{"formula": "Ge3S5Te", "sg": "#157", "xc": "r²SCAN+rVV10", "cell length a [Å]": 6.056, "unit cell dimension c [Å]": 6.086, "crystallographic density Dx [g/cm^3]": 4.345, "average distance from each atom to its closest neighbor [Å]": 2.419, "average distance between Ge and its 6 nearest neighbours [Å]": 2.475}
{"formula": "AgO2Rb", "sg": "#15", "xc": "r²SCAN", "cell length a [Å]": 6.948, "length of lattice vector b [Å]": 9.148, "unit cell dimension c [Å]": 5.805, "crystallographic density Dx [g/cm^3]": 4.270, "average distance from each atom to its closest neighbor [Å]": 2.213, "lattice angle β of the conventional cell [°]": 108.2}
{"formula": "YCoIn5", "sg": "P4/mmm", "xc": "r²SCAN", "cell length a [Å]": 4.544, "unit cell dimension c [Å]": 7.455, "crystallographic density Dx [g/cm^3]": 7.787, "average distance from each atom to its closest neighbor [Å]": 2.837, "experiment": "a = 4.551, c = 7.433 Å"}
{"formula": "CSi7", "sg": "#115", "xc": "r²SCAN", "cell length a [Å]": 3.649, "unit cell dimension c [Å]": 10.43, "crystallographic density Dx [g/cm^3]": 2.495, "average distance from each atom to its closest neighbor [Å]": 2.217, "minimum first-shell distance around C [Å]": 2.076, "longest C–X distance (X = first-shell neighbor) [Å]": 2.076}
{"formula": "dinickel boride (Ni2B)", "sg": "#140", "case": "at 8 GPa", "xc": "r²SCAN", "cell length a [Å]": 4.888, "unit cell dimension c [Å]": 4.167, "crystallographic density Dx [g/cm^3]": 8.553, "average distance from each atom to its closest neighbor [Å]": 2.092, "experiment": "Ni2B (I4/mcm) at ambient pressure: a = 4.992, c = 4.247 Å, density 7.9 g/cm³ (298 K)"}
{"formula": "Al2GaGeLa2", "sg": "#187", "case": "+0.5% biaxial strain in the (0001) plane", "xc": "r²SCAN", "cell length a [Å]": 4.341, "unit cell dimension c [Å]": 8.926, "crystallographic density Dx [g/cm^3]": 5.405, "average distance from each atom to its closest neighbor [Å]": 2.789, "minimum first-shell distance around Ga [Å]": 2.506, "longest Ga–X distance (X = first-shell neighbor) [Å]": 2.506}
{"formula": "Au2BaInZn", "sg": "#22", "xc": "r²SCAN", "remark": "doubtful: the k-mesh, or the interpolation on it, may be too coarse", "cell length a [Å]": 6.408, "length of lattice vector b [Å]": 6.456}
{"formula": "GeO2", "sg": "Ama2", "xc": "HSE06", "cell length a [Å]": 8.648, "length of lattice vector b [Å]": 9.063, "unit cell dimension c [Å]": 5.138, "crystallographic density Dx [g/cm^3]": 3.451, "experiment": "GeO2 (phase not stated): density 4.28 g/cm³"}
{"formula": "BiSbSe2Te", "sg": "#11", "case": "at 3 GPa", "xc": "r²SCAN+D3(BJ)", "cell length a [Å]": 7.124, "length of lattice vector b [Å]": 4.108, "unit cell dimension c [Å]": 9.824, "crystallographic density Dx [g/cm^3]": 7.332, "average distance from each atom to its closest neighbor [Å]": 2.813, "minimum first-shell distance around Sb [Å]": 2.671}
{"formula": "thortveitite-type scandium disilicate", "case": "+2.4% biaxial strain in the (001) plane", "xc": "r²SCAN", "cell length a [Å]": 6.670, "length of lattice vector b [Å]": 8.703, "unit cell dimension c [Å]": 4.592, "crystallographic density Dx [g/cm^3]": 3.308, "average distance from each atom to its closest neighbor [Å]": 1.716, "minimum first-shell distance around O [Å]": 1.619, "experiment": "Sc2Si2O7 (C2/m): a = 6.503, b = 8.498, c = 4.682 Å (structure refinement, on the paper's own axes); unstrained Sc2Si2O7 (C2/m): density 3.39 g/cm³"}
{"formula": "LiFeF4", "sg": "Cmmm", "xc": "HSE06", "cell length a [Å]": 6.396, "length of lattice vector b [Å]": 6.796, "unit cell dimension c [Å]": 3.060, "crystallographic density Dx [g/cm^3]": 3.465, "average distance from each atom to its closest neighbor [Å]": 1.936}
{"formula": "BaCaGe6Ir2", "sg": "#38", "xc": "r²SCAN", "cell length a [Å]": 6.366, "length of lattice vector b [Å]": 6.342, "unit cell dimension c [Å]": 10.10, "crystallographic density Dx [g/cm^3]": 8.123, "average distance from each atom to its closest neighbor [Å]": 2.611, "minimum first-shell distance around Ca [Å]": 3.282}
{"formula": "BIn2P3", "sg": "#119", "case": "+3% uniaxial strain along [001]", "xc": "r²SCAN", "cell length a [Å]": 3.734, "unit cell dimension c [Å]": 17.73, "crystallographic density Dx [g/cm^3]": 4.478, "average distance from each atom to its closest neighbor [Å]": 2.325, "minimum first-shell distance around P [Å]": 2.150, "longest P–X distance (X = first-shell neighbor) [Å]": 2.500}
{"formula": "alpha-gallium oxide", "xc": "r²SCAN", "cell length a [Å]": 4.985, "unit cell dimension c [Å]": 13.44, "crystallographic density Dx [g/cm^3]": 6.457, "average distance from each atom to its closest neighbor [Å]": 1.925, "minimum first-shell distance around O [Å]": 1.925, "longest O–X distance (X = first-shell neighbor) [Å]": 2.073, "experiment": "a = 4.982, c = 13.433 Å (α (corundum)), density 6.4 g/cm³ (α)"}
{"formula": "Al3Hf2Ir3Mg3Ti", "sg": "#44", "xc": "r²SCAN", "cell length a [Å]": 4.477, "length of lattice vector b [Å]": 13.42, "unit cell dimension c [Å]": 6.341, "crystallographic density Dx [g/cm^3]": 9.895, "average distance from each atom to its closest neighbor [Å]": 2.697, "minimum first-shell distance around Al [Å]": 2.709}
{"formula": "hafnium digermanide (HfGe2)", "sg": "#63", "case": "+0.75% biaxial strain in the (001) plane", "xc": "r²SCAN", "cell length a [Å]": 3.812, "length of lattice vector b [Å]": 15.14, "unit cell dimension c [Å]": 3.735, "crystallographic density Dx [g/cm^3]": 9.973, "average distance from each atom to its closest neighbor [Å]": 2.673, "minimum first-shell distance around Hf [Å]": 2.765, "experiment": "HfGe2 (Cmcm): a = 3.815, b = 15.004, c = 3.78 Å (diffraction, on the paper's own axes)"}
{"formula": "Mg2Pb2SnS5", "sg": "R3m", "case": "-1.2% uniaxial strain along [0001]", "xc": "r²SCAN", "cell length a [Å]": 3.981, "unit cell dimension c [Å]": 49.25, "crystallographic density Dx [g/cm^3]": 5.468, "average distance from each atom to its closest neighbor [Å]": 2.769, "minimum first-shell distance around Sn [Å]": 2.864, "longest Sn–X distance (X = first-shell neighbor) [Å]": 2.901}
{"formula": "Sc2ZnO4", "sg": "R3m", "case": "at 12 GPa", "xc": "r²SCAN", "cell length a [Å]": 3.314, "unit cell dimension c [Å]": 25.30, "crystallographic density Dx [g/cm^3]": 4.541, "average distance from each atom to its closest neighbor [Å]": 1.970, "minimum first-shell distance around O [Å]": 1.913, "longest O–X distance (X = first-shell neighbor) [Å]": 2.143}
{"formula": "Br6InSeTl", "sg": "#82", "xc": "r²SCAN", "cell length a [Å]": 7.272, "unit cell dimension c [Å]": 10.76, "crystallographic density Dx [g/cm^3]": 5.122, "average distance from each atom to its closest neighbor [Å]": 2.781}
{"formula": "PdZn2Zr3", "sg": "#99", "xc": "r²SCAN", "cell length a [Å]": 3.364, "unit cell dimension c [Å]": 9.872, "crystallographic density Dx [g/cm^3]": 7.592, "average distance from each atom to its closest neighbor [Å]": 2.830}
{"formula": "AgPd7", "sg": "#225", "xc": "r²SCAN", "cell length a [Å]": 7.859, "crystallographic density Dx [g/cm^3]": 11.67, "average distance from each atom to its closest neighbor [Å]": 2.779}
{"formula": "PbYZr", "sg": "#129", "xc": "r²SCAN", "cell length a [Å]": 4.399, "unit cell dimension c [Å]": 8.336, "crystallographic density Dx [g/cm^3]": 7.975, "average distance from each atom to its closest neighbor [Å]": 3.142, "average distance between Pb and its 9 nearest neighbours [Å]": 3.169}
{"formula": "HgSiTe", "sg": "#156", "xc": "r²SCAN+rVV10", "cell length a [Å]": 3.994, "crystallographic density Dx [g/cm^3]": 7.891, "average distance from each atom to its closest neighbor [Å]": 2.780, "average distance between Si and its 6 nearest neighbours [Å]": 2.791}
{"formula": "AsCdPSn", "sg": "#24", "xc": "r²SCAN", "cell length a [Å]": 6.000, "length of lattice vector b [Å]": 6.062, "unit cell dimension c [Å]": 11.83, "crystallographic density Dx [g/cm^3]": 5.204, "average distance from each atom to its closest neighbor [Å]": 2.568}